Computed values

Task: estimate the HSE06 result for germanium disulfide (#122) (+2.4% strain along the [110] axis, no transverse cell relaxation).
Answer: theoretical band gap 3.88 eV
In the lab, unstrained GeS2 (phase not stated) shows a band gap of 3.4 eV.

Task: estimate the r²SCAN+SOC result for InAl4Sb4P (#8).
Answer: theoretical band gap 0.86 eV

Q: What does M11 give for LaYCu2S4 (P-3m1) (+1.5% biaxial strain in the (11-20) plane, other dimensions held)?
A: The theoretical band gap is 7.71 eV.

Task: estimate the HSE06 result for InAgSe2 (P2/m) (on the lattice of YAgSe2).
Answer: theoretical band gap 0.43 eV
In the lab, unstrained InAgSe2 (chalcopyrite, I-42d) shows a band gap of 1.24 eV.

Task: estimate the PBEsol result for Ba2NiGe (R3m) (on the lattice of Ba2PdGe).
Answer: theoretical band gap 0.00 eV

Q: What does TASK give for GeSiS2Se2 (#5)?
A: The theoretical band gap is 2.62 eV.

Task: estimate the evGW@r²SCAN result for Zr3Pd4Bi2As2 (#121).
Answer: theoretical band gap 0.51 eV

Task: estimate the revPBE0 result for Ba3Hf2O7 (#139).
Answer: theoretical band gap 5.96 eV

Task: estimate the HISS result for KBrCl2 (P63/mmc).
Answer: theoretical band gap 4.34 eV

Task: estimate the MS0 result for magnesium oxide (#36).
Answer: theoretical band gap 4.22 eV
Experiment gives MgO (rocksalt, Fm-3m) a band gap of 7.5 eV (approximate value).

Task: estimate the HSE06 result for CoRu7 (#225).
Answer: theoretical band gap 0.00 eV

Task: estimate the r2SCAN result for cesium iodate (#160) (at the lattice parameters of RbIO3).
Answer: theoretical band gap 3.08 eV
Experimentally, unstrained CsIO3 (R3m) has a band gap of 4.2 eV (powder).

Q: What does M06-SX give for Cd3Zn3S2Se4 (P3m1) (+1.6% uniaxial strain along [1-100])?
A: The theoretical band gap is 1.84 eV.

Task: estimate the PBEsol result for Ba3La (#65).
Answer: theoretical band gap 0.00 eV

Q: What does r²SCAN+rVV10 give for Y2LuInO (#123) (at 15 GPa)?
A: The theoretical band gap is 0.00 eV.

Q: What does HISS+SOC give for chalcopyrite silver aluminum telluride ((110)-plane biaxial strain: -1.6%)?
A: The theoretical band gap is 2.31 eV.
Experiment gives unstrained AgAlTe2 (I-42d) a band gap of 2.27 eV.

Task: estimate the LDA result for ZrSn3Se8 (P2/m).
Answer: theoretical band gap 0.00 eV

Task: estimate the PBEsol+U result for Cs3CuF6 (#2).
Answer: theoretical band gap 2.16 eV

Task: estimate the PBEsol0 result for ScIn2N3 (#164) ((0001)-plane biaxial strain: -0.75%).
Answer: theoretical band gap 2.89 eV

Q: What does PBEsol+SOC give for ZrTaCoSi2 (#22)?
A: The theoretical band gap is 0.00 eV.

Q: What does MS-PBEl give for GeTe3 (#123)?
A: The theoretical band gap is 0.00 eV.

Q: What does HSE06 give for NaBa2TaO5 (#71)?
A: The theoretical band gap is 4.40 eV.

Q: What does HSE06 give for CrCu3TeSe3 (R3m)?
A: The theoretical band gap is 0.00 eV.

Task: estimate the r2SCAN result for SrMgCdH6 (#149).
Answer: theoretical band gap 2.49 eV

Task: estimate the r²SCAN50 result for GeSiC2 (#160).
Answer: theoretical band gap 3.39 eV

Q: What does HSEsol give for rock-salt sodium fluoride (#225)?
A: The theoretical band gap is 8.33 eV.
Experimentally, it has a band gap of 11.5 eV (approximate).

Task: estimate the HSE06 result for SrH2PbO2BrCl (Cm).
Answer: theoretical band gap 4.41 eV

Q: What does HSE06 give for chalcopyrite magnesium silicon arsenide (#122)?
A: The theoretical band gap is 1.84 eV.
As measured, it has an optical gap of 1.83 eV (at an unstated temperature).

Task: estimate the HSE06 result for Ti2Cu3Ga (R-3m) (on the lattice of Sc2Cu3Ga).
Answer: theoretical band gap 0.00 eV

Q: What does r2SCAN give for NaSrTeI (#160) (at the lattice parameters of NaCaTeI)?
A: The theoretical band gap is 2.80 eV.

Q: What does HSE06 give for Zr3Ga (#59)?
A: The theoretical band gap is 0.00 eV.

Task: estimate the GFN1-xTB (tight binding) result for B7N4P3 (#119) (at 3 GPa).
Answer: theoretical band gap 1.79 eV